2H-MoTe2 in P63/mmc, at 1 GPa / rev-vdW-DF2 / G_H: 35.97 GPa / Hill Young's modulus E_H: 86.67 GPa / elastic constant C11: 133.4 GPa / elastic constant C12: 34.72 GPa / elastic constant C13: 17.93 GPa
Fe3Co4Ni2Sn3 in P-3m1 / PET-OMat-S (machine-learned potential) / G_H: 23.70 GPa / Hill Young's modulus E_H: 67.51 GPa / elastic constant C11: 219.4 GPa / elastic constant C12: 124.3 GPa / elastic constant C13: 105.4 GPa / elastic constant C33: 225.5 GPa
ZrPb2SiO6 in Amm2 / MACE-MPA-0 (machine-learned potential) / G_H: 34.96 GPa / Hill Young's modulus E_H: 91.64 GPa / Poisson's ratio from the Hill-averaged bulk and shear moduli: 0.311 / v_L (polycrystal): 4.148 km s⁻¹ / transverse sound velocity v_t of the polycrystalline aggregate: 2.174 km s⁻¹ / θ_D from the mean sound velocity: 299.4 K
Hf2GeSiO8 in I-4 / DFT-PBEsol / G_H: 104.0 GPa / Hill Young's modulus E_H: 273.5 GPa / elastic constant C11: 442.6 GPa / elastic constant C12: 196.3 GPa / elastic constant C13: 150.2 GPa
bcc Ti / EAM (force field) (remark: doubtful: the cell is unstable against strain in DFT) / G_H: 30.45 GPa / Hill Young's modulus E_H: 83.82 GPa / elastic constant C11: 120.1 GPa / elastic constant C12: 109.2 GPa / elastic constant C44: 77.31 GPa / Poisson's ratio from the Hill-averaged bulk and shear moduli: 0.376; vs measured: shear modulus 15.3 GPa (β (bcc), 1273 K, average computed from measured single-crystal constants); Ti (P63/mmc): Young's modulus 115.7 GPa (293 K), Poisson's ratio 0.34 (>99% pure)
ZrMg2SiO6 in R3 / MACE-MPA-0 (machine-learned potential) / G_H: 86.75 GPa / Hill Young's modulus E_H: 216.0 GPa / elastic constant C11: 318.1 GPa / elastic constant C12: 128.6 GPa / elastic constant C13: 58.14 GPa / elastic constant C33: 201.0 GPa
Cu2AgGe in Pm / SevenNet-l3i5 (machine-learned potential) / G_H: 17.86 GPa / Hill Young's modulus E_H: 50.55 GPa / Poisson's ratio from the Hill-averaged bulk and shear moduli: 0.415 / v_L (polycrystal): 3.763 km s⁻¹ / transverse sound velocity v_t of the polycrystalline aggregate: 1.433 km s⁻¹ / θ_D from the mean sound velocity: 197.7 K
C in Fd-3m / DFT-PBE / G_H: 518.7 GPa / Hill Young's modulus E_H: 1114 GPa / elastic constant C11: 1053 GPa / elastic constant C12: 127.0 GPa / elastic constant C44: 559.6 GPa; vs measured: shear modulus 535.7 GPa (295 K, Voigt-Reuss-Hill average of measured elastic constants), Young's modulus 1100 GPa (diamond, bulk), C11 1076 GPa (diamond, 300 K), C12 125.2 GPa (diamond), C44 577 GPa (diamond, 293 K)
Al3NP2 in C222 / MACE-MPA-0 (machine-learned potential) / G_H: 43.21 GPa / Hill Young's modulus E_H: 114.1 GPa / Poisson's ratio from the Hill-averaged bulk and shear moduli: 0.321 / empirically predicted hardness H_V: 6.525 GPa / v_L (polycrystal): 7.921 km s⁻¹ / transverse sound velocity v_t of the polycrystalline aggregate: 4.069 km s⁻¹
HfTiCN in P4/mmm / PET-MAD-S 1.6 (machine-learned potential) / G_H: 173.7 GPa / Hill Young's modulus E_H: 415.5 GPa / elastic constant C11: 458.2 GPa / elastic constant C12: 174.5 GPa / elastic constant C13: 70.92 GPa / elastic constant C33: 504.8 GPa
sphalerite-type CdSe / DFT-PBE / G_H: 14.98 GPa / Hill Young's modulus E_H: 40.44 GPa / elastic constant C11: 56.43 GPa / elastic constant C12: 39.03 GPa / elastic constant C44: 21.56 GPa; vs measured: CdSe (F-43m): Young's modulus 53 GPa (film, on GaSb (211)B substrate, nanoindentation); CdSe (P63mc): shear modulus 15.3 GPa
AlCsSiO4 in Pnc2 / SevenNet-l3i5 (machine-learned potential) / G_H: 29.89 GPa / Hill Young's modulus E_H: 76.11 GPa / maximum phonon frequency at Γ (simulation cell): 1122 cm-1 / relative energy vs. Pna21 ordering: 88.14 meV/atom / Poisson's ratio from the Hill-averaged bulk and shear moduli: 0.273 / v_L (polycrystal): 5.240 km s⁻¹
Ba4CdO5 in I4/mmm / SevenNet-0 (machine-learned potential) / G_H: 28.89 GPa / Hill Young's modulus E_H: 73.63 GPa / elastic constant C11: 96.08 GPa / elastic constant C12: 41.67 GPa / elastic constant C13: 32.12 GPa / elastic constant C33: 87.62 GPa
ZrAlN2 in P-3m1 / PET-OMat-S (machine-learned potential) / G_H: 145.4 GPa / Hill Young's modulus E_H: 358.2 GPa / elastic constant C11: 451.3 GPa / elastic constant C12: 98.65 GPa / elastic constant C13: 63.83 GPa / elastic constant C33: 665.0 GPa
Co3FeB2 in Fmm2 / SevenNet-l3i5 (machine-learned potential) / G_H: 101.7 GPa / Hill Young's modulus E_H: 267.3 GPa
Tl2CaSi2 in P4mm / PET-OMat-S (machine-learned potential) / G_H: 19.57 GPa / Hill Young's modulus E_H: 49.91 GPa / elastic constant C11: 55.52 GPa / elastic constant C12: 29.40 GPa / elastic constant C13: 25.74 GPa / elastic constant C33: 60.27 GPa
B2 PdAl in Pm-3m / PET-MAD-S 1.6 (machine-learned potential) / G_H: 55.16 GPa / Hill Young's modulus E_H: 147.3 GPa / elastic constant C11: 181.2 GPa / elastic constant C12: 132.5 GPa / elastic constant C44: 94.47 GPa / Poisson's ratio from the Hill-averaged bulk and shear moduli: 0.335
InBNP in P3m1 / DFT-PBEsol (remark: doubtful) / G_H: 75.10 GPa / Hill Young's modulus E_H: 190.3 GPa / elastic constant C11: 247.2 GPa / elastic constant C12: 74.54 GPa / elastic constant C13: 55.58 GPa / elastic constant C33: 372.8 GPa
GaInAsSb in P3m1 / PET-MAD-S 1.6 (machine-learned potential) / G_H: 28.44 GPa / Hill Young's modulus E_H: 72.17 GPa / elastic constant C11: 93.03 GPa / elastic constant C12: 36.77 GPa / elastic constant C13: 24.14 GPa / elastic constant C33: 112.7 GPa
SnPbS2 in R-3m / DFT-PBEsol / G_H: 33.56 GPa / Hill Young's modulus E_H: 84.91 GPa / elastic constant C11: 102.3 GPa / elastic constant C12: 30.58 GPa / elastic constant C13: 47.09 GPa / elastic constant C33: 87.63 GPa
CdAu2Pt2Ge in P-6m2 / MACE-MPA-0 (machine-learned potential) / G_H: 10.63 GPa / Hill Young's modulus E_H: 31.07 GPa / elastic constant C11: 160.0 GPa / elastic constant C12: 140.7 GPa / elastic constant C13: 105.5 GPa / elastic constant C33: 192.7 GPa
PbLi2O2 in C2/c / WC / G_H: 12.13 GPa / Hill Young's modulus E_H: 33.15 GPa / Poisson's ratio from the Hill-averaged bulk and shear moduli: 0.366 / v_L (polycrystal): 3.164 km s⁻¹ / transverse sound velocity v_t of the polycrystalline aggregate: 1.453 km s⁻¹
rhombohedral perovskite CsGeCl3, constrained to the CsGeBr3 lattice / PBEsol+D3 / G_H: 8.77 GPa / Hill Young's modulus E_H: 20.02 GPa / elastic constant C11: 19.74 GPa / elastic constant C12: 2.40 GPa / elastic constant C13: 5.21 GPa
wurtzite AlAs in P6_3mc / CHGNet 0.3.0 (machine-learned potential) / G_H: 11.92 GPa / Hill Young's modulus E_H: 33.50 GPa / elastic constant C11: 66.25 GPa / elastic constant C12: 49.14 GPa / elastic constant C13: 52.99 GPa / elastic constant C33: 100.9 GPa; vs measured: AlAs (F-43m): shear modulus 44 GPa, Young's modulus 116 GPa
2H-Si0.5Ge0.5 / Tersoff (force field) / G_H: 56.95 GPa / Hill Young's modulus E_H: 140.1 GPa / relative energy vs. the P-3m1 polymorph: -0.76 meV/atom
WMo3N4 in P-3m1 / PET-OMAD-S (machine-learned potential) / G_H: 180.9 GPa / Hill Young's modulus E_H: 463.2 GPa / elastic constant C11: 539.1 GPa / elastic constant C12: 235.1 GPa / elastic constant C13: 241.6 GPa / elastic constant C33: 668.1 GPa
In2B3N4P in Imm2 / PET-OMat-S+D3(BJ) (machine-learned potential) / G_H: 89.22 GPa / Hill Young's modulus E_H: 231.9 GPa / Poisson's ratio from the Hill-averaged bulk and shear moduli: 0.299 / v_L (polycrystal): 7.466 km s⁻¹ / transverse sound velocity v_t of the polycrystalline aggregate: 3.995 km s⁻¹ / θ_D from the mean sound velocity: 609.2 K
ZrGeO4 in P4/nbm / SevenNet-0 (machine-learned potential) / G_H: 70.37 GPa / Hill Young's modulus E_H: 191.1 GPa / Poisson's ratio from the Hill-averaged bulk and shear moduli: 0.357 / v_L (polycrystal): 7.349 km s⁻¹ / transverse sound velocity v_t of the polycrystalline aggregate: 3.461 km s⁻¹ / θ_D from the mean sound velocity: 525.7 K
zinc-blende CdTe in F-43m / PET-OMAD-S (machine-learned potential) / G_H: 13.47 GPa / Hill Young's modulus E_H: 36.41 GPa / elastic constant C11: 51.40 GPa / elastic constant C12: 35.46 GPa / elastic constant C44: 19.15 GPa / Poisson's ratio from the Hill-averaged bulk and shear moduli: 0.351; vs measured: shear modulus 14.2 GPa, Young's modulus 37 GPa (zincblende), C11 53.51 GPa (zincblende, 298 K), C12 38.4 GPa (zincblende, 77 K), C44 19.94 GPa (zincblende, 298 K), Poisson's ratio 0.41 (zincblende)
BaLiCl3 in Pm-3m / DFT-PBEsol / G_H: 23.55 GPa / Hill Young's modulus E_H: 58.83 GPa / elastic constant C11: 74.00 GPa / elastic constant C12: 21.59 GPa / elastic constant C44: 21.93 GPa
rock-salt GaN in Fm-3m / GFN1-xTB (tight binding) / G_H: 64.83 GPa / Hill Young's modulus E_H: 163.0 GPa / elastic constant C11: 203.0 GPa / elastic constant C12: 66.45 GPa / elastic constant C44: 62.63 GPa / Poisson's ratio from the Hill-averaged bulk and shear moduli: 0.257; vs measured: GaN (P63mc): shear modulus 120 GPa (isotropic average), Young's modulus 308 GPa (single crystal), Poisson's ratio 0.18 (single crystal, 298 K)
PtS2 in P-3m1 / PBE+D3(BJ) / G_H: 48.64 GPa / Hill Young's modulus E_H: 115.3 GPa / elastic constant C11: 230.1 GPa / elastic constant C12: 65.61 GPa / elastic constant C13: 31.76 GPa / elastic constant C33: 38.21 GPa